Simulation summary

According to GGA-PBEsol, SiGe (I213) (on the lattice of SiSn) (remark: doubtful) has an EPC constant λ of 0.118 and an average distance an electron travels between collisions at 300 K of 26.65 nm.
According to GGA-PBEsol, Ag₇Pd (Fm3̄m, No. 225) (on the lattice of PdZn7) has an EPC constant λ of 0.063 and an average distance an electron travels between collisions at 300 K of 89.10 nm.
At the r²SCAN level, CoPdO₂ delafossite (+1.2% shear strain between [11-20] and [0001]) shows an EPC constant λ of 0.061 and an average distance an electron travels between collisions at 300 K of 49.26 nm.
According to r²SCAN, SnVTa (Imma, No. 74) (on the lattice of TaVAl) has an EPC constant λ of 0.474 and an average distance an electron travels between collisions at 300 K of 3.438 nm.
According to GGA-PBEsol, Mo₃Ta (P2/m, No. 10) has an EPC constant λ of 0.226 and an average distance an electron travels between collisions at 300 K of 21.08 nm.
At the GGA-PBEsol level, AgPd₂V (P4/mmm, No. 123) (remark: doubtful) shows an EPC constant λ of 0.670.
At the r²SCAN level, NiMoTi₂ (Fm3̄m, No. 225) shows an EPC constant λ of 0.130 and an average distance an electron travels between collisions at 300 K of 13.23 nm.
At the r²SCAN level, AlNi (P2₁3, No. 198) shows an EPC constant λ of 0.162 and an average distance an electron travels between collisions at 300 K of 13.32 nm.
At the GGA-PBEsol level, Cu2STe (P-4m2) (+1.6% biaxial strain in the (100) plane) shows an EPC constant λ of 0.540 and an average distance an electron travels between collisions at 300 K of 5.756 nm.
According to r²SCAN, AlHfSr₂O₆ (Fm3̄m, No. 225) has an EPC constant λ of 0.146 and an average distance an electron travels between collisions at 300 K of 6.975 nm.
According to GGA-PBEsol, IrCuAl2 (Cmme) (remark: doubtful) has an EPC constant λ of 0.227 and an average distance an electron travels between collisions at 300 K of 50.54 nm.
At the r²SCAN level, Al₅Co₂Ru₃ (P2/m, No. 10) shows an EPC constant λ of 0.267 and an average distance an electron travels between collisions at 300 K of 11.97 nm.
At the r²SCAN level, WTaNbMo3 (Cmm2) shows an EPC constant λ of 0.283 and an average distance an electron travels between collisions at 300 K of 15.69 nm.
At the r²SCAN level, W₃HfB₄ (Pmm2, No. 25) shows an EPC constant λ of 0.559 and an average distance an electron travels between collisions at 300 K of 6.250 nm.
According to r²SCAN, Pt2Mo-type Ni₂Mo (Immm, No. 71) has an EPC constant λ of 0.378 and an average distance an electron travels between collisions at 300 K of 5.722 nm.
According to GGA-PBEsol, Te (Pm3̄m, No. 221) (at 1.5 GPa) (remark: doubtful) has an EPC constant λ of 0.902 and an average distance an electron travels between collisions at 300 K of 6.145 nm.
According to GGA-PBEsol, PdNiCu4 (P4/mmm) (remark: doubtful) has an EPC constant λ of 0.127.
According to r²SCAN, ZnIr₇ (Fm3̄m, No. 225) has an EPC constant λ of 0.528 and an average distance an electron travels between collisions at 300 K of 6.337 nm.
At the r²SCAN level, AgYMg₂ (F4̄3m, No. 216) shows an EPC constant λ of 0.279 and an average distance an electron travels between collisions at 300 K of 8.700 nm.
At the r²SCAN level, Ir₂NbTi₃ (Cmmm, No. 65) shows an EPC constant λ of 0.368 and an average distance an electron travels between collisions at 300 K of 11.07 nm.
At the r²SCAN level, Zr₂InScC₄ (Cmmm, No. 65) (on the lattice of ScInZr2N4) shows an EPC constant λ of 0.427 and an average distance an electron travels between collisions at 300 K of 6.159 nm.
At the r²SCAN level, InRhLi₂ (F4̄3m, No. 216) (on the lattice of Li2AgIn) shows an EPC constant λ of 0.307 and an average distance an electron travels between collisions at 300 K of 11.32 nm.
At the GGA-PBEsol level, In (I4/mmm) (-0.8% uniaxial strain along [110]) shows an EPC constant λ of 0.855 and an average distance an electron travels between collisions at 300 K of 10.14 nm. When unstrained In (I4/mmm) is measured, the electron–phonon coupling constant is 0.805 (inversion of superconducting tunnelling spectra).
At the r²SCAN level, ZnSc₂Sb (Amm2, No. 38) shows an EPC constant λ of 0.318 and an average distance an electron travels between collisions at 300 K of 5.003 nm.
According to r²SCAN, CuBa₄ (Pm3̄m, No. 221) (on the lattice of Ba4Pt) (remark: doubtful) has an EPC constant λ of 0.245 and an average distance an electron travels between collisions at 300 K of 5.599 nm.
At the GGA-PBEsol level, AlSc₃ (Pm3̄m, No. 221) (remark: doubtful: two programs disagree under PBEsol) shows an EPC constant λ of 0.437.
At the r²SCAN level, HfZr₃CN₃ (Amm2, No. 38) shows an EPC constant λ of 0.567 and an average distance an electron travels between collisions at 300 K of 6.718 nm.
At the GGA-PBEsol level, Cu3Au-type Pt₃Ti shows an EPC constant λ of 0.103 and an average distance an electron travels between collisions at 300 K of 43.69 nm.
According to r²SCAN, MoTa₂CN₂ (Ama2, No. 40) has an EPC constant λ of 0.179 and an average distance an electron travels between collisions at 300 K of 15.24 nm.
According to r²SCAN, NbHfC₂ (R3̄m, No. 166) (+3% biaxial strain in the (11-20) plane, other dimensions held) has an EPC constant λ of 0.888 and an average distance an electron travels between collisions at 300 K of 3.159 nm.
At the r²SCAN level, InAu₄Y (Cmmm, No. 65) shows an EPC constant λ of 0.474 and an average distance an electron travels between collisions at 300 K of 7.230 nm.